When Er<sub>2</sub>TeS<sub>2</sub> (Immm) is calculated with r2SCAN+rVV10, the volume is 28.8 Å³/atom.

We ran DFT (r2SCAN) on MnCu<sub>3</sub>Be<sub>4</sub> (Im-3m) and found that its magnetic moment is 0.00 μB/atom.

We ran r2SCAN+rVV10 on the (110) surface of Ba<sub>3</sub>Ir<sub>4</sub>Ge<sub>4</sub> (I-43m) (another cut) (remark: perhaps lowered by a distortion) and found that its surface energy is 1.09 J/m2.

We ran DFT (PBE) on Ni<sub>3</sub>Si (Pm-3m) and found that its density is 7.87 g/cm³, its energy above competing phases is -20 meV/atom, its cohesive energy is 5.16 eV/atom and its states at Fermi level is 0.51 per eV per atom. Experiment gives Ni3Si (Pm-3m) a density of 7.87 g/cm³ (cubic, calculated from X-ray lattice constants).

We ran DFT (PBE) on ThNi<sub>2</sub> (I4/mmm) and found that its volume is 17.9 Å³/atom. In experiments on ThNi2 (P6/mmm), the volume is 17.50 Å³/atom (diffraction).

When the (11-21) surface of LaNiZn (P-62m) is calculated with PET-MAD (on structures that it relaxed, not DFT), the barrier to splitting gaseous NH3 by a learned potential, which relaxed the structures is 0.00 eV and the barrier to splitting adsorbed NH3 by a learned potential, which relaxed the structures is 0.67 eV.

We ran r2SCAN+rVV10 on the (001) surface of Y<sub>3</sub>H<sub>5</sub>Se (P4/nmm) and found that its work function is 4.43 eV.

When CuI–CuBr alloy (20% CuBr) doped with Li to 10^16 cm⁻³ and grown at 270 °C at anion share 1 is calculated with HSE (33% exact exchange) defect energies in mass action, the log10 of the holes per cm³ is 20.60 and the log10 of the compensating charge per cm³ is 12.02.

We ran DFT (r2SCAN) on ZrVSi (I4/mmm) and found that its formation energy is -0.80 eV/atom.

When the (100) surface of ThTe (Fm-3m) is calculated with DFT (r2SCAN), the work function is 2.85 eV.

We ran our DFT code (PBEsol) on SiC: 4H-SiC with 1 C, 1 O and 1 P added, in charge state −1, structure 8abfba and found that its energy from the start is -6.79 eV.

We ran VASP (mBJ) on 0.95 µm of GaAs, doped to 1e15 cm⁻³ and found that its breakdown voltage is 31.8 V and its electrons' drift velocity at breakdown is 0.499 10⁷ cm/s.